Simulation summary

| crystal | symmetry | case | theory | remark | result | observed |
|---|---|---|---|---|---|---|
| Ir7Al | No. 225 | - | r²SCAN | - | electron-phonon coupling constant λ 0.422; electrons' mean free path at 300 K 7.767 nm | - |
| BaMg2As2O8 | No. 148 | at p = 1.5 GPa | r²SCAN | - | change in volume -2.624 % | - |
| Cu2GaAlTe4 | I-4 | - | HSE | - | calculated smallest direct gap 1.675 eV; hole mass (harmonic mean over directions) 0.309 m_e | Cu2GaAlTe4 (alloy, I-42d): band gap = 1.65 eV (film, optical absorption) |
| BTe | Fmm2 | - | SevenNet-0+D3(BJ) (machine-learned potential) | doubtful: it relaxed to a cell whose proportions differ from the given one's by over 8% | lowest optical phonon at the zone centre (negative if imaginary) 68.60 cm⁻¹ | - |
| Ba2TlNbO6 | No. 225 | - | GGA-PBEsol | - | static dielectric constant 65 | - |
| CuIrSiS4 | No. 74 | - | GGA-PBEsol | without LO-TO splitting | highest zone-center phonon 472 cm⁻¹ | - |
| ordered LaSn0.25Ge0.75 | No. 8 | (010) biaxial strain, ε∥ = -3%, ε⊥ = 0 | WC | - | density of states within about 0.2 eV of the Fermi level 0.892 states/eV per atom | - |
| Cs2K2OCl2 | No. 139 | - | HSE | - | calculated band gap 2.5 eV | - |
| TaRhPt | Imm2 | - | MS-PBEl | - | density of states within about 0.2 eV of the Fermi level 0.663 states/eV per atom; mean Fermi velocity 4.706 10⁵ m/s | - |
| ordered Cs0.5Rb0.5BiS2 | No. 5 | - | rev-vdW-DF2 | - | volume 35 Å³ per atom | - |
| NbIrPb | No. 216 | - | PBEsol+DMFT | - | largest lasting moment of a d shell in the paramagnet 0.038 μB; largest instantaneous moment of a d shell 1.713 μB | - |
| CaLiAuAl | No. 36 | - | HSE | doubtful: it includes the strain energy of another functional's geometry | formation energy -0.5 eV per atom | - |